First-principles data

Calculations on Ti₃Ru₂Al₃ (Pmm2) (ε_[100] = +0.8%, uniaxial) with PET-OMat-S (machine-learned potential) yield a volume of 15.1 Å^3/atom.
With DFT-PBEsol, we obtain for Sn₅Si₆ (C2/c) (P = 8 GPa) a volume of 19.3 Å^3/atom.
Calculations on chalcopyrite AgAlS2 (I-42d) with CHGNet 0.3.0 (machine-learned potential) yield a volume of 21.7 Å^3/atom. In the lab, it shows a volume of 20.80 Å³/atom (diffraction).
Calculations on TiPt₂NiSi₄ (Pm) ((010) plane strained biaxially by +1.6%) with DFT-PBE yield a volume of 15.0 Å^3/atom.
With DFT-PBEsol, we obtain for WMo (R-3m) a volume of 15.5 Å^3/atom.
With DFT-PBEsol, we obtain for Zr₂CN (R3̄m) ((0001) plane strained biaxially by -1.5%) a volume of 12.0 Å^3/atom.
With PET-OMat-S (machine-learned potential), we obtain for AgFeC2O6 (R-3) (-2% uniaxial strain along [0001]) (remark: not the ground state) a volume of 11.2 Å^3/atom.
With Tersoff (force field), we obtain for Si₄C (Cm) ((0001) plane strained biaxially by +0.5%) a volume of 15.8 Å^3/atom.